First-principles data

Within SevenNet-l3i5 (machine-learned potential), palladium (pressure: 7.5 GPa) is found to have a volume per atom of 14.9 Å3/atom. When Pd (Fm-3m) at ambient pressure is measured, the volume is 14.71 Å³/atom (diffraction).
Within DFT-PBE, barium scandium zirconium sulfide (BaSc2ZrS4) (space group C2/m) ((001) in-plane biaxial strain of +1.5%) is found to have a volume per atom of 22.8 Å3/atom.
tantalum vanadium oxide (Ta3VO10) (space group Amm2) was studied in AM05, where its volume per atom equals 16.5 Å3/atom.
the Au-In compound Au2In (space group P63/mmc) was studied in SevenNet-l3i5 (machine-learned potential), where its volume per atom equals 19.7 Å3/atom.
Within DFT-PBEsol, Cd4Mg2SeTe5 (space group Pmm2) is found to have a volume per atom of 32.9 Å3/atom.
Al3NP2 (space group P3m1) (-3% biaxial strain in the (0001) plane) was studied in SevenNet-l3i5+D3(BJ) (machine-learned potential), where its volume per atom equals 15.5 Å3/atom.
Within DFT-PBEsol, gallium aluminum phosphide (GaAlP2) (space group R3m) is found to have a volume per atom of 20.6 Å3/atom.
Within PET-OMat-S (machine-learned potential), Pt3RhAl4 (space group R3) is found to have a volume per atom of 14.6 Å3/atom.
the Au-Co-Sn compound AuCo3Sn4 (space group C2/m) was studied in DFT-PBEsol, where its volume per atom equals 17.7 Å3/atom.
CaFeO6SrTi (space group F-43m) was studied in PET-OMat-S (machine-learned potential), where its volume per atom equals 11.9 Å3/atom.
MgAl2ZrO6 (space group R32) was studied in DFT-PBE, where its volume per atom equals 9.7 Å3/atom.
rock-salt LaN (space group Fm-3m) (-2.4% uniaxial strain along [001]) was studied in r²SCAN+rVV10, where its volume per atom equals 18.3 Å3/atom. When unstrained LaN (Fm-3m) is measured, the volume is 18.62 Å³/atom (diffraction).
germanium-II was studied in PET-MAD-S 1.6 (machine-learned potential), where its volume per atom equals 18.7 Å3/atom. In the lab, Ge (Fd-3m) shows a volume of 22.63 Å³/atom (diffraction).
dicesium selenide (space group Fdd2) was studied in DFT-PBEsol, where its volume per atom equals 46.0 Å3/atom.
Within DFT (LDA), CaMn2SbBi (space group P3m1) (+0.8% uniaxial strain along [11-20]) is found to have a volume per atom of 23.5 Å3/atom.
the V-Ni compound V13Ni3 (space group P4/mmm) was studied in DFT (LDA), where its volume per atom equals 12.1 Å3/atom.
HfSe6Te2W3 (space group P-6m2) was studied in optB88-vdW, where its volume per atom equals 23.8 Å3/atom.
Within DFT-PBEsol, barium zirconium titanium oxide (Ba2ZrTiO6) (space group P4/mmm) (initial space group P4mm) is found to have a volume per atom of 13.7 Å3/atom.
potassium lanthanum titanium oxide (KLaTi2O6) (space group P4/mmm) ((001) in-plane biaxial strain of -1.2%) was studied in DFT-PBEsol, where its volume per atom equals 11.6 Å3/atom.
titanium tantalum niobium nitride (TiTa2NbN4) (space group P2/m) was studied in DFT-PBEsol, where its volume per atom equals 10.2 Å3/atom.
GeS2Sb2Te2 (space group R3m) was studied in rVV10, where its volume per atom equals 28.3 Å3/atom.
Within vdW-DF-C09, magnesium zinc oxide (MgZn2O3) (space group I-4m2) ((001) in-plane biaxial strain of +2.4%) is found to have a volume per atom of 12.0 Å3/atom.
B5N6Sc (space group P-62m) was studied in r²SCAN+D3(BJ), where its volume per atom equals 9.5 Å3/atom.
CHf2N (space group C2/m) (ordered C2/m structure) was studied in DFT-PBE, where its volume per atom equals 12.1 Å3/atom.
Within DFT (LDA), magnesium zinc oxide (MgZn3O4) (space group Amm2) (under uniaxial strain of +2.25% in the [001] direction) is found to have a volume per atom of 12.2 Å3/atom.
lithium yttrium hafnium oxide (LiYHf2O6) (space group P4/mmm) was studied in DFT-PBE, where its volume per atom equals 13.4 Å3/atom.
R8 elemental silicon was studied in SCC-DFTB (tight binding), where its volume per atom equals 18.2 Å3/atom. Experiment gives Si (Fd-3m) a volume of 20.02 Å³/atom (298 K, diffraction).
Within revPBE+D3(BJ), anatase-type tin(IV) oxide ((001) in-plane biaxial strain of +2.4%) is found to have a volume per atom of 14.3 Å3/atom. Measurements on unstrained SnO2 (P42/mnm) find a volume of 11.91 Å³/atom (diffraction).
Within PBE+D3(BJ), hcp copper (space group P63/mmc) ((0001) in-plane biaxial strain of +1.6%) is found to have a volume per atom of 11.6 Å3/atom. In the lab, unstrained Cu (Fm-3m) shows a volume of 11.81 Å³/atom (diffraction).
Within PET-OMAD-S (machine-learned potential), gallium aluminum nitride (GaAlN2) (space group P3m1) ((0001) in-plane biaxial strain of -1%) is found to have a volume per atom of 10.8 Å3/atom.
Within rVV10, cadmium mercury sulfide (CdHgS2) (space group P-6m2) is found to have a volume per atom of 28.9 Å3/atom.
beryllium magnesium mercury selenide (BeMg3Hg3Se7) (space group R3m) was studied in SevenNet-0 (machine-learned potential), where its volume per atom equals 27.2 Å3/atom.